crystal & symmetry & system & method & remark & calculated band gap [eV] & measured \\
\hline
γ-P3N5 & Imm2 & -2% uniaxial strain along [100] & DD-r2SCANH & - & 4.9 & P3N5 (amorphous): optical gap = 5.1 eV (film, approximate value) \\
ZrTe2 & P63mc & - & rVV10+SOC & - & 0.0 & - \\
TiRuRhGe & F-43m & at the lattice parameters of MnRuRhGe & HSE12 & - & 0.0 & - \\
potassium calcium bromide (KCaBr$_3$) & Cmcm & -2.25% (001) biaxial strain & hybrid DFT (HSE06) & - & 5.7 & - \\
ScZr$_4$Cd & Cmmm & at the lattice parameters of ScZr$_4$In & DFT (r2SCAN) & - & 0.0 & - \\
phosphorus (P) & R-3m & - & PBEsol+D3(BJ) & - & 0.4 & P (black phosphorus (orthorhombic), Cmce): band gap = 0.33 eV (4.4 K, scanning tunneling spectroscopy) \\
Ba2MgIn3 & Cm & +1.5% biaxial strain in the (001) plane, other dimensions held & HISS & - & 0.0 & - \\
LaZnAl$_2$Si & Fmm2 & - & vdW-DF2 & - & 0.0 & - \\
Mg$_4$Se$_3$Te & Cm & - & DFT (r2SCAN) & - & 2.7 & - \\
RuPtNiAl$_3$ & P4mm & - & HSE03 & - & 0.0 & - \\
CdBe$_4$S$_2$Se$_3$ & Imm2 & +3% [010] uniaxial strain & CAM-B3LYP & - & 6.0 & - \\
AgAlO2 & Pna21 & -3.6% biaxial strain in the (001) plane & HISS+SOC & - & 3.3 & unstrained AgAlO2 (orthorhombic β, Pna21): band gap = 2.95 eV \\
CrWPt8Pd2 & Fmmm & - & DFT (LDA) & - & 0.0 & - \\
BaPdZn2Si & I4mm & +4.5% shear strain between [110] and [001] & hybrid DFT (HSE06) & - & 0.0 & - \\
NbTaAl$_2$ & Cmmm & - & DFT (r2SCAN) & - & 0.0 & - \\
InGa$_3$As$_4$ & P-4m2 & - & hybrid DFT (HSE06) & - & 1.0 & In0.25Ga0.75As (alloy, F-43m): band gap = 1.18 eV (film, strained on GaAs, optical measurement) \\
HgAl$_4$As$_4$Se & R3m & at the lattice parameters of HgGa$_4$As$_4$Se & DFT (LDA) & - & 0.8 & - \\
K$_2$I$_2$BrCl & P1 & - & DFT (LDA) & - & 1.8 & - \\
TaVGe & Imma & - & hybrid DFT (HSE06) & - & 0.0 & - \\
VNi$_5$ & C2/m & +1% [001] uniaxial strain & OFR2 & - & 0.0 & - \\
MgCd$_2$SSe$_2$ & P3m1 & - & hybrid DFT (HSE06) & - & 1.1 & - \\
In$_3$P$_2$Sb & Imm2 & at the lattice parameters of In$_3$P$_2$As & HISS & - & 1.3 & - \\
BaCu$_3$O$_4$ & Cmmm & +4.5% [001] uniaxial strain & sX-LDA & doubtful & 2.9 & - \\
aluminum nitride (AlN) & F-43m & - & AM05 & - & 3.2 & band gap = 5.4 eV (zincblende, 0 K) \\
Ba$_3$PdO$_4$ & I4/mmm & - & GAM & - & 1.8 & - \\
YAgO$_2$ & P6$_3$/mmc & at p = 8 GPa & hybrid DFT (HSE06) & - & 4.0 & - \\
B$_5$Bi$_2$As$_2$Sb & R3m & - & DFT-PBEsol & - & 0.3 & - \\
rock-salt gallium nitride & - & - & DFT (r2SCAN) & - & 1.1 & GaN (wurtzite, P63mc): band gap = 3.39 eV (298 K) \\
In$_2$Ga$_3$N$_5$ & I-4m2 & - & hybrid DFT (HSE06) & - & 1.6 & In2Ga3N5 (alloy, P63mc): band gap = 2.05 eV (film, optical transmission) \\
Lu$_3$Sc$_3$TaO$_{12}$ & R3 & - & HSE03 & - & 0.0 & - \\
Sc$_4$HfTiIn$_6$ & I4/mmm & +2.25% equibiaxial strain in (001), other strain components zero & hybrid DFT (HSE06) & - & 0.0 & - \\
barium orthogermanate (Ba$_2$GeO$_4$) & Fddd & at the lattice parameters of Ba$_2$SiO$_4$ & r2SCANh & - & 5.4 & - \\